DFT results

Crystal, Symmetry, System, expt., Functional, Remark, V/N [Å³ per atom]
C5H11NO5, No. 9, 6 GPa, "C5H11NO5 (Cc) at ambient pressure: volume = 8.36 Å³/atom (122 K, diffraction)", r2SCAN+D3(BJ)-ATM, -, 6.8
Ir2Ni, No. 12, -, -, SevenNet-0 (machine-learned potential), -, 13.4
AgHg2LaBi2, P-3m1, -, -, MACE-MPA-0 (machine-learned potential), -, 28.0
C36H32O4, No. 2, 1 GPa, "C36H32O4 (P-1) at ambient pressure: volume = 9.74 Å³/atom (293 K, diffraction)", rVV10, -, 8.6
MnFe2Al, No. 216, -, -, SevenNet-0 (machine-learned potential), not the ground state, 12.3
BaLaNiAsO6, No. 8, -, -, DFT-PBEsol, -, 11.9
CoSc2O, No. 166, -2% axial strain in the [0001] direction, -, DFT-HSE06, -, 13.4
AuBi, No. 194, -, -, PET-OMat-S (machine-learned potential), -, 26.3
HgZn4SSe4, I-4m2, -, -, PET-OMat-S (machine-learned potential), -, 24.2
RbKCu2C4, P-4m2, -, -, DFT-PBEsol, -, 23.1
Pd2TeSe6, No. 162, -, -, DFT-PBEsol, -, 20.8
HgWO4, No. 88, -, "HgWO4 (C2/c): volume = 13.47 Å³/atom (295 K, diffraction)", DFT-HSE06, -, 13.2
AlSiTe3, No. 12, -, -, r2SCAN+D3(BJ), -, 29.1
BaLuCuS3, No. 63, -, -, DFT-r2SCAN, -, 22.4
MoCr4Al, No. 216, +1.5% axial strain in the [110] direction, -, PET-OMAD-S (machine-learned potential), -, 12.6
EuNiGe3, I4mm, -, -, MACE-MPA-0 (machine-learned potential), -, 19.1
Pb2FeTaO6, Pmm2, -, -, DFT-PBEsol, not the ground state, 12.6
InGaSb2, No. 123, -, -, DFT-PBEsol, -, 25.5
LaIrPd, No. 74, -, -, HISS+SOC, -, 19.3
Cd2SeTe, No. 31, -, -, DFT (LDA), -, 30.4
MoIrCo3Ni3, No. 115, -, -, MACE-MPA-0 (machine-learned potential), -, 11.8
Nb4P5, No. 87, +1% biaxial strain parallel to (001), -, PET-OMat-S (machine-learned potential), -, 17.5
YPt2NiGa4, No. 166, -, -, DFT-HSE06, -, 16.4
TiTa2NiSi4, No. 25, 3 GPa, -, PET-OMat-S (machine-learned potential), -, 14.5